At the DFT-HSE06 level, an atomically thin sheet of WMoS4 shows a VBM depth below vacuum of 6.28 eV.

At the r2SCAN+rVV10 level, alpha-CsReO4 [I41/amd] shows a volume of 20.6 Å3/atom.

At the DFT-PBEsol level, Ta2Be [I4/mcm] shows a mass density of 14.19 g cm⁻³, a mean nearest-neighbor separation of 2.509 Å, an a of 5.989 Å, a c of 4.841 Å and a mean distance d_avg of the 10 nearest atoms from the Be site of 2.527 Å. In experiments on it, a = 6.01, c = 4.89 Å (C16).

At the AM05 level, Cs2ClBr [P4mm] shows an effective mass of electrons of 0.34 m_e.

At the DFT-r2SCAN level, Mn6AlGaC2 [Fm-3m] (spins alternating (111) planes) shows a net magnetization of 0.00 μB/atom.

According to GW (G0W0 from PBEsol), In3GaP4 [P-43m] (-3% biaxial strain in the (001) plane) has a calculated lowest direct bandgap of 1.409 eV. In experiments on In0.75Ga0.25P (P63mc), the band gap is 1.6 eV (nanostructure, 10 K, photoluminescence assigned to band-to-band emission).

At the DFT-PBE level, CuAu-ordered GaAlAs2 [P-4m2] (-2% biaxial strain in the (001) plane) shows a lowest Γ-point phonon frequency excluding acoustic modes (imaginary reported as negative) of 84.13 cm^-1.

At the GW (G0W0 from PBE) level, GeSiO4 [Cmmm] (+1.6% biaxial strain in the (001) plane) shows a calculated band gap E_g of 4.83 eV.